LuTlLi₂O₄ [I4̄m2] | r²SCAN | density 8.08 g/cm³ | cohesive energy 4.80 eV/atom
BiAgCs₂Cl₆ double perovskite | HSE06+D3 | net moment 0.00 μB/atom
PdAg₂Cl₄ [Cmce] | r²SCAN | volume 23.6 Å³/atom; vs lab value: volume 23.43 Å³/atom (diffraction)
LaKTe₂ [R3̄m] | DD-r2SCANH with spin-orbit coupling | excess of the least direct gap over the band gap by DD-r2SCANH 0.66 eV
PdP₃ [Im3̄] | r²SCAN | calculated band gap 0.00 eV
NbKO₂F₂ [Cmc2₁] | r2SCAN+rVV10 | volume 14.9 Å³/atom
Cd₃Zr [Pm3̄m] | r²SCAN (remark: the magnetic order is undecided) | net moment 0.00 μB/atom
Mo₂Na₂O₇ [P2₁] | r2SCAN+rVV10 | density 4.36 g/cm³ | energy above competing phases 31 meV/atom | cohesive energy 5.30 eV/atom; vs lab value: Mo2Na2O7 (orthorhombic, Cmce): density 3.53 g/cm³
Tl₃PO₃S [R3̄] | G₀W₀@r2SCAN (with r2SCAN's spin-orbit coupling added) | calculated least direct gap by G0W0 with spin-orbit coupling 3.35 eV | calculated excess of the least direct gap over the band gap by G0W0 with spin-orbit coupling 0.44 eV
Ni₁₇Co₃V₃P₆ [R3m] | r²SCAN | net moment 0.19 μB/atom
VLi₂O₂N [Imm2] | r2SCAN+rVV10 | density 2.90 g/cm³ | energy above competing phases 32 meV/atom | cohesive energy 5.15 eV/atom
Ta2CS2 [R3m] | PBE | density 7.93 g/cm³ | energy above competing phases 257 meV/atom | cohesive energy 6.74 eV/atom | states at Fermi level 0.47 per eV per atom
ordered K₀.₂Na₀.₈Cl [R3̄m] | r2SCAN+rVV10 | volume 23.1 Å³/atom
Mo₆HgS₈ [R3̄] | r²SCAN | width of the hyperbolic range of photon energy 0.00 eV | chroma C* 3 | lightness L* 72 | redness a* 2 | yellowness b* -1 | least plasma energy over polarisations 1.70 eV
AlNaSi₃O₈ [P1̄] | r²SCAN | static permittivity 5.7; vs lab value: static permittivity 5.5 (albite, ceramic, microwave frequency)
Pd₃Ba₂Ge₅ [Ibam] | a learned potential, Reuss's bound at 300 K, on a structure that the potential relaxed and DFT didn't | Reuss bulk modulus at 300 K by a learned potential 76.6 GPa